{"formula": "In3Sc2B3N8", "sg": "Pm, monoclinic", "xc": "GGA-PBEsol", "volume [Å³ per atom]": 11.2}
{"formula": "Ni3La4B6", "sg": "R-3m, rhombohedral", "xc": "GGA-PBE", "volume [Å³ per atom]": 15.0}
{"formula": "BiLa2FeO6", "sg": "R-3, rhombohedral", "case": "ε_[1-100] = -0.8%, uniaxial", "xc": "r²SCAN", "volume [Å³ per atom]": 14.5}
{"formula": "Zr2LaNaO6", "sg": "I-42m, tetragonal", "xc": "BLYP", "volume [Å³ per atom]": 14.3}
{"formula": "zinc-blende AlP", "sg": "F-43m", "case": "-2% biaxial strain in the (001) plane", "xc": "GGA-PBEsol", "volume [Å³ per atom]": 20.0}
{"formula": "Sc2GeSi", "sg": "Amm2, orthorhombic", "case": "+0.5% isotropic strain within the (001) plane", "xc": "GGA-PBE", "volume [Å³ per atom]": 18.8}
{"formula": "MoSiC2", "sg": "P3m1, trigonal", "xc": "r2SCAN+SOC", "volume [Å³ per atom]": 11.6}
{"formula": "SnNa4O3", "sg": "Cc, monoclinic", "xc": "GGA-PBEsol", "volume [Å³ per atom]": 16.6}
{"formula": "Li2AuSb", "sg": "F-43m", "observed": "volume = 16.71 Å³/atom (diffraction)", "xc": "GGA-PBEsol", "volume [Å³ per atom]": 17.3}
{"formula": "Sr6N2BiP", "sg": "Fm-3m", "xc": "GGA-PBE", "volume [Å³ per atom]": 27.7}
{"formula": "NiCoSi4", "sg": "R-3m", "case": "at 1.5 GPa", "xc": "optB88-vdW", "volume [Å³ per atom]": 13.0}
{"formula": "CuNaSe", "sg": "P4/nmm, tetragonal", "observed": "volume = 19.11 Å³/atom (diffraction)", "xc": "PET-MAD-S 1.6+D3(BJ) (machine-learned potential)", "volume [Å³ per atom]": 18.0}
{"formula": "Hg3Cu6As4S12", "sg": "R3, rhombohedral", "case": "ε_[0001] = +0.5%, uniaxial", "observed": "unstrained Hg3Cu6As4S12 (R3): volume = 20.31 Å³/atom (diffraction)", "xc": "PET-MAD-S 1.6 (machine-learned potential)", "volume [Å³ per atom]": 20.5}
{"formula": "PbZnPd4", "sg": "P-6m2, hexagonal", "xc": "GGA-PBE", "volume [Å³ per atom]": 16.8}
{"formula": "Pb2ZrFeO6", "sg": "Fm-3m", "xc": "GGA-PBE", "remark": "doubtful", "volume [Å³ per atom]": 12.7}
{"formula": "AlB5P6", "sg": "Amm2, orthorhombic", "xc": "PBE+D3", "volume [Å³ per atom]": 17.4}
{"formula": "CuAu-I-type platinum manganese", "case": "+3% isotropic strain within the (001) plane", "observed": "unstrained MnPt (P4/mmm): volume = 14.66 Å³/atom (diffraction)", "xc": "GGA-PBE", "remark": "doubtful: the run may have ended in a false, metastable or unconverged electronic or spin state", "volume [Å³ per atom]": 15.3}
{"formula": "hexagonal cupric selenide", "observed": "volume = 19.31 Å³/atom (diffraction)", "xc": "rev-vdW-DF2", "volume [Å³ per atom]": 20.2}
{"formula": "SnGe7", "sg": "P3m1, trigonal", "xc": "GFN1-xTB (tight binding)", "volume [Å³ per atom]": 25.2}
{"formula": "β-zirconium(IV) molybdate", "case": "-1.5% isotropic strain within the (010) plane", "observed": "unstrained ZrMo2O8 (C2/c): volume = 13.00 Å³/atom (diffraction)", "xc": "vdW-DF-cx", "volume [Å³ per atom]": 12.9}
{"formula": "Ni2CuAgO4", "sg": "P6_3/mmc, hexagonal", "xc": "PBE+U", "volume [Å³ per atom]": 11.5}
{"formula": "NbHfSe4", "sg": "R-3m, rhombohedral", "case": "6 GPa", "xc": "PET-MAD-S 1.6 (machine-learned potential)", "volume [Å³ per atom]": 19.8}
{"formula": "NiPdGeSi", "sg": "Pmn2_1, orthorhombic", "xc": "SevenNet-l3i5 (machine-learned potential)", "volume [Å³ per atom]": 14.4}
{"formula": "In6P5Sb", "sg": "Cm, monoclinic", "xc": "PET-OMAD-S (machine-learned potential)", "volume [Å³ per atom]": 26.8}